Calculated properties

Q: What does HISS give for hexagonal TiGaB (P6̄m2)?
A: The calculated E_gap is 0.00 eV.

Q: What does N12 give for monoclinic ordered ScOI₀.₅Br₀.₅ (C2/m)?
A: The calculated E_gap is 1.84 eV.

Task: estimate the HSE06+D3(BJ) result for MgBiSbF12 (P1) (-1.5% biaxial strain in the (001) plane).
Answer: calculated E_gap 5.23 eV

Task: estimate the hybrid DFT (HSE06) result for monoclinic Cu₅Au (C2/m) (at the lattice parameters of Cu₅In).
Answer: calculated E_gap 0.00 eV

Q: What does hybrid DFT (HSE06) give for GaAlAsSb (R3m) (+4.5% shear strain between [11-20] and [0001])?
A: The calculated E_gap is 0.44 eV.

Task: estimate the hybrid DFT (HSE06) result for trigonal MgZn₅S₄Se₂ (P3m1) ((0001) biaxial strain, ε = +2%).
Answer: calculated E_gap 2.73 eV

Experiment gives unstrained ScNbO4 (monoclinic wolframite-type, P2/c) a band gap of 4.8 eV (powder, UV-vis diffuse reflectance).
Q: What does GW (G0W0@PBEsol) give for monoclinic ScNbO₄ (C2/m) ((001) biaxial strain, ε = +2.4%)?
A: The calculated E_gap is 5.02 eV.

Task: estimate the HSE12s result for cubic RhSbSe (P2₁3) (P = 10 GPa).
Answer: calculated E_gap 1.29 eV

Task: estimate the mBEEF result for cubic TiFeNiAl (F4̄3m) ((001) biaxial strain, ε = +4.5%).
Answer: calculated E_gap 0.00 eV

Experiment gives InBiS3 (Pnma) a band gap of 1.3 eV (film, 500 nm, optical absorption).
Task: estimate the hybrid DFT (HSE06) result for orthorhombic InBiS₃ (Pnma).
Answer: calculated E_gap 2.31 eV

Q: What does hybrid DFT (HSE06) give for NaAuBaTeSe (P2) (-0.8% uniaxial strain along [010])?
A: The calculated E_gap is 2.72 eV.

Task: estimate the DSH result for tetragonal MgS (P4₂/mnm).
Answer: calculated E_gap 5.60 eV